BaTiO3 (barium titanium oxide) [Pm] by DFT-PBE => calculated widest gap in the density of states around E_F 1.769 eV, calculated HOMO-LUMO energy gap ΔE_HL 1.769 eV; vs observed: BaTiO3 (P4mm): band gap = 3.1 eV (powder, diffuse reflectance)
gamma-tungstic oxide by PBE0 => calculated widest gap in the density of states around E_F 3.713 eV, calculated HOMO-LUMO energy gap ΔE_HL 3.713 eV; vs observed: band gap = 2.7 eV (n-type)
ordered Hg0.5Zn0.5S [P3m1], Li-on-Hg substitution, 1 of 9 replaced by PBE0 => calculated widest gap in the density of states around E_F 1.412 eV, calculated HOMO-LUMO energy gap ΔE_HL 0.844 eV, net spin magnetic moment per cell 1 μ_B, largest on-site spin moment 0.074 μ_B
1T-hafnium(IV) selenide, neutral interstitial Cu, supercell size: 27 atoms by PBE+D3(BJ) => calculated widest gap in the density of states around E_F 0.276 eV, calculated HOMO-LUMO energy gap ΔE_HL 0.000 eV; vs observed: undoped HfSe2 (P-3m1): band gap = 1.0 eV (295 K, scanning tunnelling spectroscopy)
Na2MoO4 (disodium molybdate) [I41/amd], Nb-on-Mo substitution, 1 of 4 replaced by DFT (r2SCAN) => calculated widest gap in the density of states around E_F 4.382 eV, calculated HOMO-LUMO energy gap ΔE_HL 0.000 eV; vs observed: undoped Na2MoO4 (Fd-3m): optical gap = 4.57 eV (absorption edge from [F(R)hv]^2 plot, UV-Vis diffuse reflectance)
wurtzite cadmium(II) telluride [P63mc], neutral antisite Cd on the Te sublattice, supercell size: 36 atoms by DFT-PBE (remark: doubtful) => calculated widest gap in the density of states around E_F 0.925 eV; vs observed: CdTe (P63mc): band gap = 1.47 eV (film, UV-Vis absorption)
ordered Cd0.25Zn0.75S0.875Se0.125 [P3m1] by PW91 => calculated widest gap in the density of states around E_F 1.376 eV, calculated HOMO-LUMO energy gap ΔE_HL 1.376 eV
AuBr, sheet by DFT (r2SCAN) => calculated widest gap in the density of states around E_F 2.349 eV, calculated HOMO-LUMO energy gap ΔE_HL 2.349 eV
rocksalt magnesia by DFT (LDA) => calculated widest gap in the density of states around E_F 4.668 eV, calculated HOMO-LUMO energy gap ΔE_HL 4.668 eV; vs observed: band gap = 7.8 eV (rock-salt, approximate)
ordered Ga0.4Al0.6P0.8As0.2 [Cm] by DFT (r2SCAN) => calculated widest gap in the density of states around E_F 1.523 eV, calculated HOMO-LUMO energy gap ΔE_HL 1.523 eV
In3N7Sc4 [C2/m] by HSE03 => calculated widest gap in the density of states around E_F 2.335 eV, calculated HOMO-LUMO energy gap ΔE_HL 2.335 eV
ordered GaTe0.75S0.25 [P1], Zn-on-Ga substitution (site 4 of 4), 1 of 16 replaced by DFT-PBEsol => calculated widest gap in the density of states around E_F 0.533 eV, calculated HOMO-LUMO energy gap ΔE_HL 0.000 eV
ordered CdTe0.75Se0.25 [P-43m], neutral interstitial Cd, supercell size: 32 atoms by hybrid DFT (HSE06) => calculated widest gap in the density of states around E_F 1.027 eV, calculated HOMO-LUMO energy gap ΔE_HL 0.000 eV, largest on-site spin moment 0.000 μ_B
Au3AsS3 [R3c], Sb substituting for As, 1 in 4 by HSE06@PBE => calculated widest gap in the density of states around E_F 1.859 eV, calculated HOMO-LUMO energy gap ΔE_HL 1.859 eV
ordered Hf0.25Ti0.75O2 [Immm], neutral vacant Ti site (site 1 of 2), supercell size: 36 atoms by rSCAN => calculated widest gap in the density of states around E_F 2.348 eV, calculated HOMO-LUMO energy gap ΔE_HL 0.000 eV
AlIn2Sb3 [I-4m2], S-on-Sb substitution (next to 4 In), 1 of 15 replaced by rSCAN => calculated widest gap in the density of states around E_F 0.423 eV, calculated HOMO-LUMO energy gap ΔE_HL 0.000 eV
InBF4 (indium(I) tetrafluoroborate) [Pnma], neutral vacant F site (site 2 of 3), supercell size: 24 atoms by DFT (r2SCAN) => calculated widest gap in the density of states around E_F 1.983 eV, calculated HOMO-LUMO energy gap ΔE_HL 1.354 eV
WMo3S5Se3 [Cm], neutral Se-on-S antisite (site 4 of 5), 24-atom cell by PBE+D3(BJ) => calculated widest gap in the density of states around E_F 0.713 eV, calculated HOMO-LUMO energy gap ΔE_HL 0.713 eV
ordered Mg0.75Zn0.25O [C2/m] by mBJ => calculated widest gap in the density of states around E_F 5.194 eV, calculated HOMO-LUMO energy gap ΔE_HL 5.194 eV
InO4ScZn [R3m] by DFT-PBE => calculated widest gap in the density of states around E_F 2.127 eV, calculated HOMO-LUMO energy gap ΔE_HL 2.127 eV
ordered Mg0.5Zn0.5SiN2 [P21], C-on-N substitution (site 4 of 4), doped with 6.25% carbon by DFT-PBE => calculated widest gap in the density of states around E_F 2.488 eV, calculated HOMO-LUMO energy gap ΔE_HL 0.656 eV
LiAlO2 [P3m1], Pb substituting for Al, 1 in 9 by r2SCAN0 => calculated widest gap in the density of states around E_F 4.759 eV, calculated HOMO-LUMO energy gap ΔE_HL 0.000 eV, net spin magnetic moment per cell 1 μ_B, largest on-site spin moment 0.217 μ_B
ordered ZnSe0.5Te0.5 [P2], I-on-Te substitution (site 1 of 2), 1 of 6 replaced by DFT-PBEsol => calculated widest gap in the density of states around E_F 0.449 eV, calculated HOMO-LUMO energy gap ΔE_HL 0.000 eV; vs observed: undoped ZnSe0.5Te0.5 (alloy, F-43m): band gap = 2.3 eV
ordered Hf0.75Zr0.25O2 [Amm2] by PBE0@PBE => calculated widest gap in the density of states around E_F 7.123 eV, calculated HOMO-LUMO energy gap ΔE_HL 7.123 eV
HfS2Se2Sn [P3m1] by PBE0@PBE => calculated widest gap in the density of states around E_F 2.000 eV, calculated HOMO-LUMO energy gap ΔE_HL 2.000 eV
ordered Ga0.2Al0.8Sb [Imm2] by HSE06@PBE => calculated widest gap in the density of states around E_F 1.584 eV, calculated HOMO-LUMO energy gap ΔE_HL 1.584 eV; vs observed: Ga0.2Al0.8Sb (alloy, F-43m): band gap = 1.49 eV (300 K, cast ingot, p-type 8.6e17 to 2.8e18 cm-3, optical)
K3AuO [Pm-3m], F substituting for O, 1 in 7 by DFT (LDA) => calculated widest gap in the density of states around E_F 0.490 eV, calculated HOMO-LUMO energy gap ΔE_HL 0.000 eV
ordered ZrSnS2.5Se1.5 [Cm], neutral antisite Se on the Sn sublattice (next to 5 S and 1 Se), supercell size: 24 atoms by hybrid DFT (HSE06) => calculated widest gap in the density of states around E_F 0.683 eV, calculated HOMO-LUMO energy gap ΔE_HL 0.683 eV
15R-zinc(II) sulfide by hybrid DFT (HSE06) => calculated widest gap in the density of states around E_F 3.521 eV, calculated HOMO-LUMO energy gap ΔE_HL 3.521 eV; vs observed: ZnS (β (cubic)): band gap = 3.6 eV (direct)
ordered SnS1.75Se0.25 [P1] by HSE06@PBE => calculated widest gap in the density of states around E_F 1.673 eV, calculated HOMO-LUMO energy gap ΔE_HL 1.673 eV
Ga2InN3 [R3], Al-on-In substitution (site 2 of 2), 1 of 4 replaced by HSE06@PBE => calculated widest gap in the density of states around E_F 2.121 eV, calculated HOMO-LUMO energy gap ΔE_HL 2.121 eV
willemite-II Si3N4 [I-43d], C substituting for N, 6.25% C by hybrid DFT (HSE06) (remark: doubtful) => calculated widest gap in the density of states around E_F 2.424 eV; vs observed: undoped Si3N4 (amorphous): band gap = 5.0 eV (approximate value)